Q: What does PBE0@PBE give for Ba2TlPCl2 [P-6m2]?
A: The calculated E$_g$ (direct) is 2.038 eV.

Task: estimate the rev-vdW-DF2 result for the Ir$_{\mathrm{Pt}}$ defect (site 2 of 4) in NbPt$_9$Sc$_2$ [#123] (on 1 of 18 sublattice sites) (remark: doubtful: it includes the strain energy of another functional's geometry).
Answer: substitution energy E$_{sub}$ 0.79 eV

Q: What does DFT-r2SCAN give for Mn2PtNi3 [P2/m]?
A: The a-axis length is 3.734 angstrom, the unit-cell parameter b is 3.549 angstrom, the c lattice constant is 5.960 angstrom, the crystal density is 10.65 g/cc, the average nearest-neighbor distance is 2.570 angstrom and the avg. distance from Pt to its 12 NNs is 2.605 angstrom.

Q: What does TASK give for the Te$_{\mathrm{Br}}$ defect in BrF$_2$Rb [#194] (on 1 of 8 sublattice sites)?
A: The calculated largest eigenvalue gap in the neighborhood of the Fermi level is 2.093 eV and the calculated gap between the highest occupied and lowest unoccupied levels is 0.000 eV.

Q: What does DFT-r2SCAN give for InLa$_3$Mg$_2$ (110) [#123] (film 5.5 angstroms in thickness)?
A: The average DOS within approximately ±0.2 eV of the Fermi level is 1.155 states/eV per atom.

Task: estimate the PET-MAD-S 1.6 (machine-learned potential) result for AgCl$_6$Fr$_2$Sc [#225].
Answer: arithmetic mean of the Voigt and Reuss shear moduli 15.17 GPa, VRH Young's modulus 38.44 GPa, elastic constant C$_{11}$ 50.83 GPa, elastic constant C$_{12}$ 15.88 GPa, elastic constant C$_{44}$ 13.80 GPa and ν$_H$ 0.267

Task: estimate the r²SCAN+D3(BJ) result for Cl$_4$Mg$_4$SeTe [#12].
Answer: average volume per atom 22.6 Å³/atom

Q: What does DFT-r2SCAN give for the v$_{\mathrm{N}}^{0}$ defect (next to 4 Hf and 2 W) in HfN$_2$W$_3$ [#99] (24-site supercell)?
A: The mean outward NN displacement Δr around the defect is -0.001 angstrom and the displacement d$_{max}$ of the most displaced host atom is 0.027 angstrom.

Task: estimate the MACE-MPA-0 (machine-learned potential) result for Co$_4$Rh$_3$ [#160].
Answer: bulk modulus K 221 GPa

Task: estimate the DFT-HSE06 result for BiInSe$_2$ (10$\bar{1}$0) [#166] (film 11.0 angstroms in thickness) (remark: doubtful: it includes the strain energy of another functional's geometry).
Answer: surface energy σ 0.25 J/m²

Task: estimate the BLYP result for CuMgZr$_4$ [#123].
Answer: average DOS within approximately ±0.4 eV of the Fermi level 0.881 states/eV per atom

Q: What does DFT-PBEsol give for CaZnGe [P-62m]?
A: The average volume per atom is 19.8 Å³/atom.

Q: What does r²SCAN+SOC give for the (110) surface of Sc2HfCu [P4/mmm] (4.4 Å film)?
A: The average DOS within approximately ±0.2 eV of the Fermi level is 1.172 states/eV per atom.

Task: estimate the DFT-r2SCAN result for a neutral Ti-on-Te antisite in TiPd9Te2 [P4/mmm] (24-atom cell).
Answer: mean outward NN displacement Δr around the defect -0.094 angstrom and displacement d$_{max}$ of the most displaced host atom 0.182 angstrom

Q: What does SevenNet-0 (machine-learned potential) give for Li$_2$S$_3$Sn [#9]?
A: The average volume per atom is 22.8 Å³/atom.
In experiments on Li2S3Sn (C2/c), the volume is 18.06 Å³/atom (296 K, diffraction).

Q: What does rMS-RPBEl give for Al$_5$AsNP$_3$ (100) [#44] (film 3.8 angstroms in thickness)?
A: The IP is 5.27 eV.

Q: What does DFT-PBEsol give for ordered Zr$_{0.5}$Ti$_{0.5}$Au$_3$ [#12]?
A: The average DOS within approximately ±0.4 eV of the Fermi level is 0.610 states/eV per atom.

Task: estimate the r²SCAN+SOC result for the La$_{\mathrm{Ga}}^{0}$ defect in Ga$_2$Ir$_2$La [#139] (25-site supercell).
Answer: average DOS within approximately ±0.4 eV of the Fermi level 0.405 states/eV per atom

Task: estimate the DFT-r2SCAN result for As$_4$Ga$_7$P$_3$ [#146].
Answer: a-axis length 10.42 angstrom and c lattice constant 9.652 angstrom

Task: estimate the MVS result for Al$_8$Fe$_5$ [#217].
Answer: average DOS within approximately ±0.4 eV of the Fermi level 0.418 states/eV per atom, spin polarization near E$_F$ -35.72 % and largest single-site spin moment (m$_{max}$) 2.349 μ_B

Q: What does DFT-PBEsol give for PtV$_7$ (100) [#139] (film 8.4 angstroms in thickness)?
A: The work function is 4.78 eV.

Q: What does DFT-HSE06 give for Ag$_2$SnTe$_3$ [#36]?
A: The calculated E$_g$ (direct) is 0.666 eV.

Q: What does DFT (LDA) give for the S$_{\mathrm{O}}$ defect (site 5 of 8) in CdMgO$_8$Zn$_6$ [#6] (on 1 of 16 sublattice sites) (remark: doubtful: it includes the strain energy of another functional's geometry)?
A: The substitution energy E$_{sub}$ is 1.93 eV.

Q: What does HISS give for the Li$_{\mathrm{Au}}$ defect in Ag$_7$Au$_2$Sn$_3$ [#38] (on 1 of 6 sublattice sites) (remark: doubtful)?
A: The average DOS within approximately ±0.4 eV of the Fermi level is 0.261 states/eV per atom.